Computed values

We ran SevenNet-l3i5 (machine-learned potential) on In2Al2PAs3 (Pmm2) and found that its V/N is 25.7 Å³/atom.
When VNbO4 (I-4m2) is calculated with r²SCAN, the electronic density of states near the Fermi level (within about 0.2 eV) is 0.246 states/eV per atom, the spin polarisation in the vicinity of the Fermi level is 82.20 % and the maximum local spin moment is 1.805 Bohr magnetons.
When CuCrS2 (copper chromium disulfide) (R-3m) is calculated with PET-OMat-S (machine-learned potential), the V/N is 18.6 Å³/atom. Experiment gives CuCrS2 (R3m) a volume of 16.20 Å³/atom (4 K, diffraction).
When NiCuAl2 (P4/mmm) (+0.5% biaxial strain in the (100) plane) is calculated with GGA-PBEsol (remark: without LO-TO splitting), the highest optical phonon frequency at Γ is 352 cm⁻¹.
We ran rev-vdW-DF2 on HfZr2S6 (P-3m1) and found that its effective mass of electrons is 0.61 m_0.
When BaSrF4 (R-3m) is calculated with optB88-vdW, the lowest zone-center optical phonon frequency (negative if imaginary) is 80.23 cm⁻¹.
When Mg4SnSiO8 (P3m1) (ε_[0001] = +1.5%, uniaxial) is calculated with rigid-ion Morse (force field), the strain energy is 1.828 meV atom⁻¹ and the longitudinal stress in uniaxial tension (+) or compression (−) is 3.359 GPa.
When SnSb2S2Te2 (I-4m2) is calculated with SCAN (remark: doubtful), the electronic density of states near the Fermi level (within about 0.2 eV) is 0.367 states/eV per atom.
We ran PW91 on a sheet of CuAlI4 (+1% biaxial strain in its plane) and found that its ionization energy is 4.90 eV.
When BAlN2 (P-4m2) is calculated with GGA-PBE, the E_form is -0.95 eV atom⁻¹.
When TaW2MoN4 (P-3m1) (ε_biax = -1.6% in the (0001) plane) is calculated with GGA-PBEsol, the V/N is 9.9 Å³/atom.
When NaBaHfBiO6 (F-43m) is calculated with GGA-PBE (remark: doubtful), the orientationally averaged effective hole mass (harmonic average) is 1.475 m_0.
We ran r²SCAN on WMoN2 (P-6m2) (P-6m2 atomic arrangement with 25% mixed pairs) and found that its V/N is 10.2 Å³/atom.
We ran PET-OMAD-S+D3(BJ) (machine-learned potential) on InAlP2 (P-4m2) (ε_[110] = +0.5%, uniaxial) and found that its V/N is 22.2 Å³/atom.
When Sc4Al3N7 (R-3m) (ε_biax = -1.5% in the (0001) plane) is calculated with GGA-PBEsol, the effective mass of electrons is 0.33 m_0.
We ran r²SCAN on HfMoSi2C4 (P3m1) (ε_biax = -2% in the (0001) plane) and found that its ε_⊥ (normal to the (0001) plane) is 1.115 %.
When beta-tellurium trioxide (shear strain of +1.12% between the [0001] and [11-20] directions) is calculated with MACE-MPA-0+D3(BJ) (machine-learned potential), the strain energy is 0.671 meV atom⁻¹ and the shear stress τ is 1.633 GPa.
When Ti2S3Se (P3m1) (-2.4% biaxial strain in the (0001) plane, other dimensions held) is calculated with LDA, the electronic density of states near the Fermi level (within about 0.2 eV) is 0.305 states/eV per atom.
We ran rev-vdW-DF2 on B2S3 (R-3c) (remark: without LO-TO splitting) and found that its highest optical phonon frequency at Γ is 851 cm⁻¹.
When NaTlSb2Se4 (C2/m) (ε_[001] = -1%, uniaxial) is calculated with GGA-PBEsol, the strain energy is 0.416 meV atom⁻¹ and the longitudinal stress in uniaxial tension (+) or compression (−) is -0.479 GPa.
When ScAlN2 (P4/mmm) is calculated with GGA-PBEsol, the E_form is -1.56 eV atom⁻¹.
When WO2 (P63/mmc) is calculated with HSE06, the calculated energy band gap is 1.50 eV.
When hcp Ir (P63/mmc) is calculated with vdW-DF, the calculated energy band gap is 0.00 eV. Experiment gives Ir (Fm-3m) a band gap of 0 eV (a metal, no gap).
When Zr3Se2S4 (P-1) (ε_biax = +1% in the (001) plane) is calculated with r2SCAN+D3(BJ) (remark: doubtful), the effective mass of electrons is 0.66 m_0.
When ZrTiN2 (R-3m) is calculated with SevenNet-l3i5 (machine-learned potential), the V/N is 11.0 Å³/atom.
We ran GGA-PBE on Pb6S5Se (C2/m) (biaxially strained by +3% in the (100) plane, cell otherwise fixed) and found that its calculated energy band gap is 0.39 eV.
We ran LDA on H4InNF4 (I4/mcm) and found that its orientationally averaged effective hole mass (harmonic average) is 1.356 m_0.
When MgMnCo2Ag2 (P2_1/m) (ε_[001] = -1.5%, uniaxial) is calculated with GGA-PBEsol, the length of lattice vector a is 5.290 Å, the lattice constant b is 4.012 Å, the lattice constant c is 7.929 Å, the ρ is 8.253 g cm⁻³, the mean NN distance is 2.467 Å and the shortest Mg–neighbor distance in the first coordination shell is 2.550 Å.
We ran HSE06@PBE on Na2TaNbO6 (P4/mmm) and found that its calculated smallest direct gap is 3.914 eV.
When HfTi3Si4 (Pm) is calculated with r²SCAN (remark: doubtful: it includes the strain energy of another functional's geometry), the E_form is -0.79 eV atom⁻¹.
When TiNbC2 (P4/mmm) is calculated with GGA-PBEsol, the electronic density of states near the Fermi level (within about 0.2 eV) is 0.324 states/eV per atom and the Fermi velocity averaged over the Fermi surface is 6.187 10⁵ m/s.
When a sheet of Mo4SSeTe6 (-1.5% biaxial strain in its plane) is calculated with GGA-PBEsol, the electronic density of states near the Fermi level (within about 0.2 eV) is 0.322 states/eV per atom, the strain energy is 4.493 meV atom⁻¹ and the mean in-plane 2D stress (positive = tensile) is -3.177 N/m.